Calculated properties

compound	symmetry	case	method	result	experimental value
orthorhombic Mn3S2Se	Immm	(010) face, film thickness 4.9 Å	LDA	spin polarisation near the Fermi level -0.90 %; largest spin moment on one atom 3.448 μB	-
tetragonal CdZnO2	P-4m2	-	PBEsol	volume 14 Å³/atom	-
monoclinic Ti2WNbO8	Pm	F replacing O (site 7 of 8), dopant: F, 6.25%	PBE	density of states within about 0.4 eV of the Fermi level 0.372 states/eV per atom	-
CsCl-type rubidium chloride	-	(110) face, film thickness 13.7 Å	PBEsol	electron affinity 1.2 eV	RbCl (Fm-3m): electron affinity = 0.5 eV (film, photoelectric yield with synchrotron radiation)